BeCdSeTe in Pmm2, +0.5% biaxial strain in the (100) plane | r²SCAN+D3(BJ) | strain energy: 0.460 meV atom⁻¹ | average in-plane normal stress (+ tensile, − compressive): 0.578 GPa
MgCdZn2S4 in I-42m | DFT-LDA (remark: doubtful: it includes the strain energy of another functional's geometry) | formation energy per atom: -1.0 eV/atom
Ca6Ge2O in Fm-3m, on the lattice of Ca6Sn2O | HSE06 hybrid DFT | computed VBM–CBM gap: 0.8 eV
SnGe₃ in R-3m, No. 166, +3% uniaxial strain along [11-20], other dimensions held | r²SCAN+SOC | near-Fermi-level density of states (DOS, window half-width ≈ 0.2 eV): 0.041 states/eV per atom
In₂CdSiAs₂P₂ in Fmm2, No. 42 | PET-OMAD-S (machine-learned potential) | cell volume per atom: 24 A^3/atom
HfSeH₂ in R-3m, No. 166, -3% biaxial strain in the (0001) plane | DD-r²SCANH | computed VBM–CBM gap: 1.1 eV
ZnCa₄ in I4/mmm, No. 139 | AM05 | minimum optical phonon frequency ω_min at the Γ point (imaginary modes negative): 78.14 1/cm
TiYB₄ in Immm, No. 71 | SevenNet-0 (machine-learned potential) | cell volume per atom: 10 A^3/atom
Ni3Zn2Al in Cmmm | PET-OMat-S (machine-learned potential) (remark: without LO-TO splitting) | top zone-centre optical mode: 320 1/cm
SnIrBaO₆ in P312, No. 149 | DFT (PBEsol) (remark: not the ground state) | minimum optical phonon frequency ω_min at the Γ point (imaginary modes negative): 88.46 1/cm
Pd₈Mn in I4/mmm, No. 139 | HSEsol | computed VBM–CBM gap: 0.0 eV
B₅N₃PAs in Imm2, No. 44 | DFT (PBEsol) (remark: doubtful: the gap is so narrow that the bands may be inverted) | directional harmonic mean hole mass ⟨1/mh*⟩⁻¹: 0.234 m0
PbTiZn₂O₆ in R3, No. 146 | PBE0+SOC | bulk modulus B: 183 GPa
Lu₂O₂Te in P-3m1, No. 164, -1% biaxial strain in the (10-10) plane | HSE06 hybrid DFT | computed VBM–CBM gap: 1.0 eV
Tl₅Br₃I₂ in C2/m, No. 12 | r²SCAN+SOC (remark: doubtful: it includes the strain energy of another functional's geometry) | formation energy per atom: -0.9 eV/atom
MoPt2Au2 in P-3m1, +2% uniaxial strain along [1-100], other dimensions held | HISS | computed VBM–CBM gap: 0.0 eV
KLaO2 in P63/mmc | DFT (PBEsol) (remark: doubtful) | electron effective mass m*: 0.99 m0
Sn3N4 in R-3m | r2SCAN meta-GGA | minimum optical phonon frequency ω_min at the Γ point (imaginary modes negative): -81.22 1/cm
TiZr₂Sb in P4/mmm, No. 123 | DFT (PBEsol) | cell volume per atom: 20 A^3/atom
Sr2NiAgSi6 in Amm2 | rSCAN (remark: doubtful: it includes the strain energy of another functional's geometry) | formation energy per atom: -0.3 eV/atom
Hg₂ZnAu₆Pt₃ in Cmm2, No. 35, +1% biaxial strain in the (100) plane | HSEsol | near-Fermi-level density of states (DOS, window half-width ≈ 0.4 eV): 0.251 states/eV per atom | strain energy: 1.287 meV atom⁻¹ | average in-plane normal stress (+ tensile, − compressive): 1.082 GPa
Zn₄CdSeTe₄ in R3m, No. 160, -2.4% biaxial strain in the (10-10) plane | HSE06 hybrid DFT | cell parameter a: 4.380 Å | length of lattice vector c: 52.11 Å | ρ: 5.673 g/cc | mean nearest-neighbor separation: 2.592 Å | shortest Se–neighbor distance in the first coordination shell: 2.443 Å | longest Se bond length in the first coordination shell: 2.618 Å
In₂Sc₂YN₅ in R-3m, No. 166 | r2SCAN meta-GGA | computed direct band gap: 2.199 eV
zincblende GaN in F-43m, No. 216 | WC | cell volume per atom: 12 A^3/atom; vs measured: GaN (P63mc): volume = 11.52 Å³/atom (diffraction)